Task: estimate the HSE06+D3 result for C4H6N6S3 (space group C2/c).
Answer: calculated smallest direct gap 2.939 eV

Q: What does LDA give for Pt4ZrS7Se3 (space group P3m1, No. 156) (+0.8% biaxial strain in the (0001) plane) (remark: doubtful: the gap is so narrow that the bands may be crossed or inverted)?
A: The calculated smallest direct gap is 0.725 eV.

Task: estimate the vdW-DF-cx result for N (space group Immm) (at 1.5 GPa).
Answer: calculated smallest direct gap 6.791 eV
Experimentally, N2 (Pa-3) has an optical gap of 8.5 eV (film, 6 K, VUV absorption).

Task: estimate the PBEsol result for Cd6S5Se (space group R3m, No. 160) (at 2 GPa).
Answer: calculated smallest direct gap 0.707 eV

Task: estimate the r2SCANh result for Cd6S3SeTe2 (space group Cm, No. 8).
Answer: calculated smallest direct gap 1.244 eV

Q: What does optB86b-vdW give for orthorhombic strontium zirconium oxide (space group Pnma, No. 62) (+2.4% uniaxial strain along [100])?
A: The calculated smallest direct gap is 3.748 eV.

Q: What does PBEsol+D3(BJ) give for Zn2AlNO2 (space group Cmc21)?
A: The calculated smallest direct gap is 1.955 eV.

Q: What does rev-vdW-DF2 give for PdZrHfS6 (space group P1, No. 1) (+1% biaxial strain in the (010) plane)?
A: The calculated smallest direct gap is 0.803 eV.

Task: estimate the HSE06 result for Sc3O4Br (space group P4/mmm, No. 123).
Answer: calculated smallest direct gap 3.152 eV

Q: What does r2SCAN+D3(BJ) give for Cs2SiH6 (space group Fm-3m, No. 225)?
A: The calculated smallest direct gap is 3.284 eV.

Task: estimate the HSE06@PBE result for NaSbS2 (sodium antimony disulfide) (space group C2/m, No. 12) (+3% biaxial strain in the (001) plane).
Answer: calculated smallest direct gap 0.869 eV
In the lab, NaSbS2 (alloy, Fm-3m) shows a smallest direct gap of 2.0 eV (film, optical absorption).

Task: estimate the HSE06 result for Na2Se5 (space group C2/m, No. 12) (+0.75% shear strain between [001] and [010]).
Answer: calculated smallest direct gap 1.610 eV, median energy of the optical transitions 3.555 eV, energy relative to the unstrained cell 0.015 meV/atom and shear stress 0.032 GPa

Q: What does HSE06+D3(BJ) give for C4H6N4O3Se2 (space group P-1, No. 2)?
A: The calculated smallest direct gap is 4.304 eV.

Task: estimate the r2SCAN+D3(BJ) result for coronene (C24H12) (at 4 GPa).
Answer: calculated smallest direct gap 2.437 eV
In experiments on C24H12 (P21/c), the optical gap is 2.8 eV (film, 100 nm, electron energy-loss spectroscopy).

Q: What does HSE06 give for ZnAu2SiS3Te (space group Cm, No. 8) (on the lattice of Au2CdSiS3Te)?
A: The calculated smallest direct gap is 1.274 eV.

Q: What does GW (G0W0@r2SCAN) give for Ca4MgTe4S (space group Immm)?
A: The calculated smallest direct gap is 3.226 eV.